{"compound": "bcc Fe", "space_group": "Im-3m", "method": "EAM (force field)", "volume [Å³/atom]": 11.6, "experimental value": "volume 11.70 Å³/atom (8 K, diffraction)"}
{"compound": "InAlSeTe", "space_group": "P3m1", "method": "PBE+D2", "theoretical E_g (direct) [eV]": 0.376}
{"compound": "InGaZnO4", "space_group": "R3m", "system": "Hg_Ga defect, 1 in 4", "method": "PBEsol", "maximum local spin moment [μB]": 0.186}
{"compound": "Ti2NbN3 (001) surface", "space_group": "I4/mmm", "system": "6.4 Å film", "method": "PBE", "vacuum work function [eV]": 3.16}
{"compound": "SnSSe", "space_group": "Cm", "system": "2D sheet, 2 layers", "method": "PBE+D3(BJ)", "directionally averaged hole effective mass (harmonic mean) [m_e]": 0.369}
{"compound": "SnGe", "space_group": "P3m1", "system": "Si_Ge defect (next to 4 Ge), 1 in 12", "method": "PBE", "unit-cell edge length a [Å]": 4.374, "c-axis lattice parameter [Å]": 10.83, "average distance from the dopant site to its 4 nearest neighbors [Å]": 2.544, "atomic volume change ΔΩ/Ω_0 [%]": -0.688}
{"compound": "Ge2SiN4", "space_group": "I-42d", "system": "S_N defect, 1 in 16", "method": "PBE+D3", "remark": "doubtful: it includes the strain energy of another functional's geometry", "ΔE_sub [eV]": 2.97}
{"compound": "Sc2InGaO6", "space_group": "R3", "system": "neutral Vac_Sc defect (site 1 of 2), 40-atom cell", "method": "PBE", "net μ_spin per cell [μB]": 2.998, "maximum local spin moment [μB]": 0.432}
{"compound": "AgNiIn", "space_group": "I4mm", "method": "PBEsol", "density of electronic states g(E) within roughly 0.2 eV on either side of the Fermi level [states/eV per atom]": 0.475, "⟨v_F⟩ [10⁵ m/s]": 6.876}
{"compound": "Sn4S5TeSe2", "space_group": "Cm", "system": "neutral Se-on-S antisite (site 3 of 4), 24-atom cell, from the pure elements", "method": "r2SCAN", "defect formation enthalpy ΔH_f [eV]": 0.19}
{"compound": "Ga3AlAs3Sb", "space_group": "P3m1", "system": "Sn_Ga defect (site 3 of 3), 1 in 12", "method": "PW91", "theoretical energy gap between occupied and unoccupied states [eV]": 0.000}
{"compound": "InGaAl2P4 (11-20) surface", "space_group": "P3m1", "system": "5.9 Å film", "method": "SCAN", "E_vac − E_CBM [eV]": 4.50}